| formula | symmetry | case | functional | remark | computed band gap Eg [eV] | measured |
|---|---|---|---|---|---|---|
| NiIrMnV | No. 47 | - | r2SCAN-L | doubtful | 0.0 | - |
| AlAuTi | No. 63 | - | HSE06 | - | 0.0 | - |
| Ti3VC2N2 | Cmmm | - | HISS | - | 0.0 | - |
| Sn₃SSe₅ | No. 156 | - | HSE06 | - | 1.0 | Sn3SSe5 (alloy, P-3m1): optical gap = 1.41 eV (300 K, piezoreflectance) |
| pyrochlore Lu2Ti2O7 | Fd-3m | -1% uniaxial strain along [001] | HSE06 | - | 4.3 | - |
| Hg₃SeTe₂ | No. 156 | - | sX-LDA | - | 0.0 | - |
| AuPdBa₂P₂ | No. 187 | - | r2SCAN | - | 0.0 | - |
| AlZr₂ | No. 38 | - | HSE06 | - | 0.0 | AlZr2 (phase not stated): band gap = 0 eV (metallic, no gap) |
| Bi₃GaAl₂Rb₃H₃ | No. 146 | +3% uniaxial strain parallel to [11̄00] | GW (G₀W₀@r2SCAN) | - | 0.8 | - |
| AgCo₂Ru | No. 156 | at 6 GPa | PBEsol+DMFT | - | 0.0 | - |
| PbZnSn₄S₂Te₄ | No. 8 | - | HSE06 | - | 0.8 | - |
| Pt₂SSe₃ | No. 8 | at 2 GPa | HSE06+D3(BJ) | - | 0.0 | - |
| rock-salt ZnO | - | -1% uniaxial strain parallel to [111] | LDA (VWN) | - | 0.9 | unstrained ZnO (wurtzite, P63mc): band gap = 3.2 eV |
| Pd₅ZnTa₄ | No. 65 | - | HSE12 | - | 0.0 | - |
| Rb2HfBrI5 | I4mm | - | HSE06 | - | 3.0 | - |
| NaK3ZrSe4 | P-43m | - | r2SCAN0 | - | 3.7 | - |
| Bi2OS2 | Ibam | - | r2SCAN | - | 1.7 | Bi2OS2 (P4/nmm): optical gap = 0.99 eV (from a Tauc plot that assumes a direct transition, at an unstated temperature, by diffuse reflectance, on a powder) |
| GaSc₃N₄ | No. 12 | using the Sc₃InN₄ cell parameters | LDA | - | 0.5 | - |
| ZrHf₃N₄ | No. 123 | - | rev-vdW-DF2 | - | 0.0 | - |
| TaScO₄ | No. 14 | - | HSE12 | - | 4.6 | - |
| Sr₄SeS₂Te | No. 47 | - | DD-r2SCANH | - | 3.6 | - |
| CdO | No. 160 | - | HSE06 | - | 1.1 | CdO (Fm-3m): optical gap = 2.3 eV (direct) |
| BaSr7Si16 | Pm | - | r2SCANh | - | 1.0 | - |
| Ni₂PdHfGe₂ | No. 99 | (001) plane strained biaxially by +3% | r2SCAN | - | 0.0 | - |